First-principles data

DFT (PBE) predicts that γ-MoC has a volume of 10 Å³ per atom.
DFT (PBEsol) predicts that kotulskite (PdTe) [P63/mmc] (remark: doubtful) has a Drude plasma energy (in the basal plane) of 5.397 eV.
r2SCAN meta-GGA predicts that BP [P-6m2] has a density of states within about 0.2 eV of the Fermi level of 0.281 states/eV per atom, a mean Fermi velocity of 15.23 10⁵ m/s and an energy relative to the zinc blende structure of 1482 meV/atom.
MACE-MPA-0 (machine-learned potential) gives α-GeTe [R3m] (-0.8% biaxial strain in the (0001) plane) a volume of 28 Å³ per atom. In experiments on unstrained GeTe (Fm-3m), the volume is 27.16 Å³/atom (diffraction).
vdW-DF-cx predicts that calcite-type GaBO₃ has a calculated band gap of 3.9 eV.
DFT-LDA predicts that wurtzite BeTe [P6₃mc] has a volume of 21 Å³ per atom.
DFT (PBE) predicts that Na₂Se [Fm-3m] (using the Na₂S cell parameters) (remark: doubtful) has a hole mass (harmonic mean over directions) of 0.760 m_e.
DFT (PBEsol) gives α-CaF₂ a lattice constant a of 5.427 Å, a density of 3.245 g/cm³, a mean distance to the nearest neighbour of 2.350 Å, a shortest distance from F to its first shell of neighbours of 2.350 Å and a longest distance from F to its first shell of neighbours of 2.350 Å. Measurements on it find a = 5.463 Å (fluorite) and a density of 3.18 g/cm³ (CaF2 type).
PET-OMAD-S (machine-learned potential) gives AlB2-type LuB₂ a shear modulus (Hill average) of 135.2 GPa, a Young's modulus (Hill average) of 323.6 GPa, an elastic constant C11 of 406.8 GPa, an elastic constant C12 of 51.62 GPa, an elastic constant C13 of 122.8 GPa and an elastic constant C33 of 224.3 GPa.
GW (G0W0@LDA) predicts that rock salt CaS (+0.8% (111) biaxial strain) has a calculated smallest direct gap of 4.984 eV. As measured, unstrained CaS (NaCl structure, Fm-3m) has a smallest direct gap of 5.34 eV (2 K, at X).
DFT (PBEsol) predicts that face-centered cubic Al has a density of states within about 0.2 eV of the Fermi level of 0.391 states/eV per atom, a mean Fermi velocity of 14.94 10⁵ m/s, a Drude plasma energy (mean over directions) of 12.45 eV and a resistivity times mean free path, ρλ (mean over directions) of 5.008 10⁻¹⁶ Ω m². In experiments on it, the plasma energy is 14.8 eV and the product of resistivity and mean free path is 7.6 10⁻¹⁶ Ω m² (single crystal, by Fuchs' model, residual resistivity against thickness).
r2SCAN meta-GGA gives HfTi₂C₂N [P-3m1] (remark: without LO-TO splitting) a top optical phonon of 674 cm⁻¹.